Calculated properties

| Compound | Space group | Case | Theory | Remark | Result | measured |
|---|---|---|---|---|---|---|
| monoclinic Ti2NbN3 | C2/m | under biaxial strain of -1% in the (001) plane | PBEsol | - | unit cell dimension a 15.50 angstrom; unit-cell edge length b 2.980 angstrom; lattice parameter c 5.280 angstrom; density 6.645 g/cm³; nearest-neighbor distance averaged over all atoms 2.104 angstrom; min. Ti–1NN distance 2.081 angstrom | - |
| CeGeO4 | I41/a | - | HSE03 | - | computed energy gap 3.07 eV | - |
| Na4MnCu3F12 | Im-3m | - | PBE+U | - | computed lowest unoccupied minus highest occupied band energy on the Brillouin-zone sampling grid (can exceed the band gap, 0 if smaller than 0.1 eV) 0.00 eV | - |
| tetragonal Ca2AlTaO6 | I4/m | P = 4 GPa | HSE06@PBE | - | computed energy gap 6.04 eV | - |
| monoclinic Pd2Ni2GeSi3 | Pm | under biaxial strain of +1.5% in the (001) plane | WC | - | volume 13.9 Å³ per atom | - |
| ZrTi3Si4 | Cc | +1.5% biaxial strain in the (001) plane | r2SCAN | - | computed energy gap 0.00 eV | - |
| δ-MgB2H8 | - | under biaxial strain of +1% in the (100) plane | optB86b-vdW | - | directionally averaged hole effective mass (harmonic mean) 1.882 m0 | - |
| tetragonal In5Sc3N8 | P-42m | - | PBEsol | doubtful | directionally averaged hole effective mass (harmonic mean) 1.243 m0 | - |
| monoclinic Fe3CoB4 | Pm | - | r2SCAN | - | min. Fe–1NN distance 2.101 angstrom; longest center-to-vertex distance in the Fe coordination polyhedron 2.196 angstrom | - |
| hexagonal MoSSe | P-6m2 | +2.25% shear deformation between [11-20] and [1-100] | GW (G₀W₀@PBE) | - | computed energy gap 1.10 eV | MoSSe (P3m1): band gap = 1.96 eV (film, 1 layer, 13 K, scanning tunnelling spectroscopy) |
| orthorhombic RuNi | Cmmm | - | PBE | - | formation energy from the elements 0.35 eV atom⁻¹ | - |
| Pd12ZnAl3 | P4/mmm | on the lattice of Ni12ZnAl3 | PBE | - | nearest-neighbor distance averaged over all atoms 2.518 angstrom; average of the 12 shortest interatomic distances from the Pd site 2.524 angstrom | - |
| Pb2HfSnO6 | P4/mmm | - | PBEsol | - | density 9.754 g/cm³; nearest-neighbor distance averaged over all atoms 2.206 angstrom; unit cell dimension a 4.110 angstrom; lattice parameter c 8.141 angstrom; average of the 12 shortest interatomic distances from the Pb site 2.897 angstrom | - |
| orthorhombic CaCo2CO | Fmmm | P = 8 GPa | PBE | - | volume 13.0 Å³ per atom | - |
| orthorhombic HfTi3O8 | C222 | - | GFN1-xTB (tight binding) | doubtful | electron band mass 1.19 m0 | - |
| trigonal ZrTe2 | P-3m1 | under biaxial strain of -0.75% in the (0001) plane | LDA (VWN) | - | density of states within about 0.2 eV of the Fermi energy 0.354 states/eV per atom; Fermi velocity averaged over the Fermi surface 5.526 10⁵ m/s | - |
| orthorhombic InGa3Sb4 | Amm2 | - | r2SCAN | - | volume 30.4 Å³ per atom | - |
| trigonal AgCuPt | P3m1 | - | PW91 | - | formation energy from the elements -0.04 eV atom⁻¹ | - |
| tetragonal SiWSe5 | I4mm | - | PBE | doubtful: it includes the strain energy of another functional's geometry | formation energy from the elements 0.28 eV atom⁻¹ | - |
| SnSb2Te4 | - | two-dimensional structure | SevenNet-0 (machine-learned potential) | - | mean 2D Young's modulus 38.54 N/m | - |
| MnBr2 | - | two-dimensional structure, at the lattice parameters of MnCl2 | PBEsol+U | - | net spin moment 1.67 Bohr magnetons per atom | - |
| trigonal Co3Al | P-3m1 | - | PBE | - | unit cell dimension a 2.593 angstrom; lattice parameter c 7.939 angstrom; density 7.322 g/cm³; nearest-neighbor distance averaged over all atoms 2.474 angstrom | - |
| LiGeNO | Pca21 | - | MACE-MPA-0 (machine-learned potential) | - | G_Hill 58.23 GPa; Young's modulus (Voigt–Reuss–Hill average) 141.4 GPa; ν (Hill average) 0.214; speed of sound (longitudinal, polycrystalline) 6.325 km s⁻¹; transverse sound velocity v_t of the polycrystalline aggregate 3.813 km s⁻¹; Debye temperature (elastic) 558.4 K | - |
| rhombohedral YLuO3 | R32 | - | PBEsol | - | lowest zone-centre optic mode frequency (negative when imaginary) 131.8 cm-1; average high-frequency dielectric constant 4.285; orientationally averaged refractive index in the long-wavelength limit 2.070; refractive index difference n_e − n_o -0.062 | - |
| Y2InGaO6 | R3 | at 8 GPa | r2SCAN | - | volumetric change -4.400 % | - |
| alpha-Fe2O3 | - | spin-restricted | r2SCAN | - | volume 8.5 Å³ per atom | Fe2O3 (R-3c): volume = 10.06 Å³/atom (diffraction) |
| PbSiN2 | P3m1 | -1% biaxial strain in the (0001) plane | r2SCAN+rVV10 | - | computed energy gap 1.17 eV | - |
| trigonal WMo3S4Te4 | P3m1 | uniaxial [11-20] strain of -2.25%, laterally clamped | PBE | - | computed energy gap 0.00 eV | - |
| InI | - | two-dimensional structure, +0.8% equibiaxial in-plane strain | PET-OMAD-S (machine-learned potential) | - | strain energy per atom 0.676 meV/atom; mean in-plane stress (σ_xx + σ_yy)/2 (negative in compression) 0.232 N/m | - |
| LiSiVO5 | P21/m | - | PBE+U | - | volume 11.8 Å³ per atom | - |
| rhombohedral Ba3ZnCrO6 | R-3c | - | PBE+U | - | volume 15.4 Å³ per atom | - |
| tetragonal Pb2SnTiO6 | P4mm | - | PBEsol | doubtful | electron band mass 0.77 m0 | - |